DFT results

PET-OMat-S+D3(BJ) (machine-learned potential) predicts that zinc-blende gallium(III) arsenide in F-43m (shear strain of +2.25% between the [110] and [001] directions) has an elastic strain energy of 1.953 meV per atom and a shear stress component of 1.174 GPa.
PBEsol gives ordered Ga0.5In0.5P in P3m1 a bulk modulus of 73 GPa.
PBEsol predicts that Sc2InGaN4 in R-3m has a ρ of 6.183 g/cc, an avg. NN distance r_NN of 2.216 angstrom, a lattice parameter a of 3.182 angstrom, a c of 30.36 angstrom and a mean Ga-site bond distance (CN = 6) of 2.181 angstrom.
Stillinger-Weber (force field) gives ordered Zn0.5Hg0.5Se in P-4m2 an atomic volume of 25.3 Å³ per atom.
r2SCAN predicts that yttrium monophosphide in Fm-3m (remark: doubtful) has an electron-phonon mass enhancement parameter λ of 0.087 and an electron MFP at 300 K of 33.05 nm.
r2SCAN gives Mo3Ti in P4/mmm a ρ(300 K) of 7.8 μΩ cm.
PET-OMAD-S (machine-learned potential) gives chalcopyrite silver aluminium sulfide an atomic volume of 20.7 Å³ per atom. In the lab, it shows a volume of 20.80 Å³/atom (diffraction).
PBEsol gives AlB2-type yttrium diboride (12 GPa) an in-plane ρ_0 × λ (⊥ c) of 9.525 10⁻¹⁶ Ω m² and a c-axis resistivity scaling figure of merit (ρ_0λ) of 13.93 10⁻¹⁶ Ω m².
PBEsol+D3(BJ) predicts that zinc-blende InP in F-43m (at 4 GPa) has an atomic volume of 23.9 Å³ per atom. Measurements on InP (F-43m) at ambient pressure find a volume of 25.27 Å³/atom (diffraction).
PBEsol gives BeS2Zn in P-4m2 (under uniaxial strain of +0.5% in the [100] direction) a c of 5.139 angstrom, a ρ of 3.467 g/cc, an avg. NN distance r_NN of 2.169 angstrom, a shortest bond length from Be to its first coordination sphere of 2.126 angstrom, a distance from Be to its farthest first-shell neighbor of 2.130 angstrom and an average transverse strain of -0.129 %.
PBEsol predicts that fcc elemental silver has a ρ of 10.76 g/cc, an avg. NN distance r_NN of 2.866 angstrom, a lattice parameter a of 4.053 angstrom and an average bond length from Ag to its 12 closest atoms of 2.866 angstrom. Measurements on Ag (Fm-3m) find a density of 10.49 g/cm³ (cubic) and a = 4.08 Å.
SevenNet-l3i5 (machine-learned potential) predicts that magnesium germanium nitride in P3m1 has a ΔH_f of -0.41 eV per atom.